DFT results

r2SCAN gives Sr₅Ag₂O₈ (space group #139) a density of 5.78 g/cm³, an energy above competing phases of -12 meV/atom and a cohesive energy of 4.62 eV/atom.
r2SCAN gives FeCo7 (space group Fm-3m) a shear modulus of 92 GPa and a Young's modulus of 240 GPa.
r2SCAN gives a TbCuW₂O₈(100) slab (space group #2) a surface energy of 0.53 J/m2.
r²SCAN+rVV10 predicts that the (116) surface of AgCuCdSiS4 (space group I-4) has a surface energy of 0.68 J/m2.
r2SCAN predicts that Y₃Al (space group #221) has a density of 4.43 g/cm³, an energy above competing phases of 64 meV/atom, a cohesive energy of 4.18 eV/atom and a states at Fermi level of 0.79 per eV per atom.
r2SCAN predicts that V₂Pt₃ (space group #71) has a formation energy of -0.62 eV/atom.
r²SCAN+rVV10 predicts that ScTiP (space group #62) has a shear modulus of 89 GPa and a Young's modulus of 218 GPa.
r2SCAN predicts that an Y₂ScS₃(101̄2) slab (space group #164) has a surface energy of 0.61 J/m2.
r2SCAN gives neutral Va_Cu in Cu₂CdSiSe₄ (space group #31) a change of the net moment by a vacancy of 0.00 μB.
PBEsol predicts that Ni₂Ir (space group #63) has a formation energy of 0.01 eV/atom.
RPBE gives the (10-2) surface of Pd5Se4 (space group P21/c) an adsorption energy of CO by RPBE of -0.66 eV, an adsorption energy of COOH by RPBE of -0.15 eV and an adsorption energy of CO less that of COOH by RPBE of -0.51 eV.
r2SCAN gives Ti₄NiSi₄ (space group #62) a volume of 14.0 Å³/atom.
In the lab, Si3N4 (P31c) shows an optical gap of 5.6 eV (powder, diffuse reflectance edge). HSE06 predicts that α-Si3N4 (space group P31c) has a calculated least direct gap of 6.21 eV.
r2SCAN gives YCuSn₂ (space group #129) a bulk modulus of 70 GPa.
r2SCAN predicts that a Ca₅Ir₃O₁₂(101̄0) slab (space group #189) has a surface energy of 0.97 J/m2.
the study of a defect (r²SCAN, along one configuration coordinate) gives O on S's site in Li3PaS4 (space group P2/c) a width of the defect's emission band at half its height, at 300 K of 0.42 eV and a defect's Huang-Rhys factor of 15.1.